Calculated properties

crystal, symmetry, system, functional, remark, result, experiment
ordered Mg₀.₂₅Zn₀.₇₅S, #121, -, r2SCAN meta-GGA, -, frequency of the highest polar LO mode 395 cm⁻¹, -
CaIr₂B₂, #70, -, r2SCAN + SOC, "The undoped crystal's own electrons and holes change the coefficient by 10 μV/K or more up to 10²¹ per cm³ at 300 K, up to 10²¹ at 600 K and up to 10²¹ at 900 K, and the second set's often at heavier doping and lower temperature too. Those values hang on the overlap, and on giving electrons and holes the same relaxation time. r2SCAN can close a real gap. HSE06 gives these bands no gap", undoped conductivity σ divided by scattering time τ at room temperature 110 ×10¹⁸ per Ω m s; undoped conductivity σ divided by scattering time τ at 600 K 120 ×10¹⁸ per Ω m s; undoped conductivity σ divided by scattering time τ at 900 K 120 ×10¹⁸ per Ω m s, -
FeB₄O₇, #11, at T = 300 K, r2SCAN+U, -, ω at 50% κph accumulation 115 cm⁻¹; ω at 90% κph accumulation 469 cm⁻¹, -
arsenic triselenide, #12, -, r2SCAN and r2SCAN+rVV10, -, high-frequency dielectric constant 17.5; ionic contribution to the dielectric constant 44.6; refractive index n 4.19; birefringence 1.481; reflectivity below the band gap 0.377; electronic polarisability 24.4 Å³ per formula unit, "As2Se3 (amorphous): refractive index 2.784 (at 8000 nm); As2Se3 (phase not stated): electronic permittivity 10.5 (along a, 300 K)"
double perovskite Sr₂CaWO₆, #14, at T = 600 K, r2SCAN meta-GGA, -, ω at 50% κph accumulation 54 cm⁻¹; ω at 90% κph accumulation 229 cm⁻¹, -
Ca5Ge3H, I4/mcm, -, r2SCAN meta-GGA, -, dν/dP of the highest-wavenumber mode 21.8 cm-1/GPa; mode Grüneisen parameter γ(ω_max) 1.11; minimum Grüneisen coefficient of vibrational modes with wavenumbers of at least 50 cm-1 0.7; bulk modulus (K) 45 GPa, -
SrNb₈O₁₄, #55, -, r2SCAN + SOC, "The undoped crystal's own electrons and holes change the coefficient by 10 μV/K or more up to 10¹⁸ per cm³ at 300 K, up to 10²⁰ at 600 K and up to 10²¹ at 900 K, and the second set's often at heavier doping and lower temperature too. Those values, of which some even have their sign reversed, hang on the gap, and on giving electrons and holes the same relaxation time. r2SCAN usually makes a gap too narrow. HSE06 gives these bands a gap of 0.92 eV", "thermopower S (undoped, T = 300 K) -349 μV K⁻¹; thermopower S (undoped, T = 600 K) -263 μV K⁻¹; thermopower S (undoped, T = 900 K) -216 μV K⁻¹", -
BaAg₂GeS₄, #23, -, r2SCAN meta-GGA, -, "maximum squared thickness-shear coupling factor 0.2 %; max. e31,f (clamped film) 0.16 C m⁻²; maximum harvesting FOM (e31,f)²/(ε_0ε_r) 0.19 GPa", -
ZrTiN, #59, -, r2SCAN meta-GGA, -, critical temperature Tc (Coulomb pseudopotential μ* = 0.10) 4.9 K; critical temperature Tc (Coulomb pseudopotential μ* = 0.16) 2.0 K, -
Cu₄SnP₁₀, #160, hole transport, HSE06 + SOC, -, thermopower at 600 K for a doping level of 1e+18 cm⁻³ 670 μV K⁻¹; thermopower at 600 K for a doping level of 1e+19 cm⁻³ 475 μV K⁻¹; thermopower at 600 K for a doping level of 1e+20 cm⁻³ 300 μV K⁻¹; thermopower at 600 K for a doping level of 1e+21 cm⁻³ 144 μV K⁻¹, -
ZnTe, P63mc, holes, r2SCAN + SOC, -, thermopower at 600 K for a doping level of 1e+18 cm⁻³ 543 μV K⁻¹; thermopower at 600 K for a doping level of 1e+19 cm⁻³ 346 μV K⁻¹; thermopower at 600 K for a doping level of 1e+20 cm⁻³ 164 μV K⁻¹; thermopower at 600 K for a doping level of 1e+21 cm⁻³ 50 μV K⁻¹, -
BiCu3S3, P212121, -, r2SCAN meta-GGA, without LO-TO splitting, highest Γ-point phonon frequency 346 cm⁻¹, "BiCu3S3 (P212121): highest zone-centre phonon 331 cm⁻¹ (film, Raman)"